Calculated properties

r²SCAN+rVV10 shifted to the HSE06 gap run on CaN₄H₁₆B₂ [C2/m] finished: onset of direct absorption at 1 per μm = 7.35 eV, calculated onset above band gap = 0.11 eV, onset of direct absorption at 10 per μm = 7.57 eV, direct absorption at 589 nm = 0.00 per μm, efficiency of an ideal solar cell 0.5 μm thick by direct absorption = 0.0 %
r²SCAN+rVV10 run on hörnesite (Mg₃(AsO₄)₂·8H₂O) finished: hole density of states mass = 12 m_e, effective density of valence states at 300 K = 1.1e+21 per cm³, distance to the next valence band = 0.01 eV
r2SCAN run on Bi₂O₂Se [I4/mmm] finished: mean Bader charge (Bi) = 1.77 e, mean Bader charge (O) = -1.24 e, mean Bader charge (Se) = -1.05 e
r2SCAN run on Al₄Zn₃PdCa₂ [P4̄m2] finished: electrons per atom (filled shells, Pd 4d) = 9.4, band centre from the Fermi level (filled shells, Pd 4d) = -3.53 eV, electrons per atom (filled shells, Zn 3d) = 9.9, band centre from the Fermi level (filled shells, Zn 3d) = -7.63 eV, electrons per atom (filled shells, Al 3p) = 2.9, band centre from the Fermi level (filled shells, Al 3p) = -2.68 eV
r2SCAN run on CrBiS₂ [R3̄m] (remark: metallic, and in good metals electrons carry most of the heat) finished: bulk over shear modulus = 3.07, longitudinal sound speed = 4.24 km/s, transverse sound speed = 2.02 km/s, mean sound speed = 2.27 km/s, Debye temperature = 242 K, minimum lattice thermal conductivity = 0.59 W/(m K)
r2SCAN run on AlYGe [Cmcm] finished: volume = 20.3 Å³/atom; vs measured: volume = 20.31 Å³/atom (diffraction)
r2SCAN run on Al₂Co₃Zr [P4/mmm] finished: quadrupole coupling size (Al) = 1.90 MHz, highest NQR line (Al) = 0.565 MHz
r2SCAN run on CaCu5-type Fe₅Gd finished: log moment slope with log volume = 0.46, hydrostatic bulk modulus = 112 GPa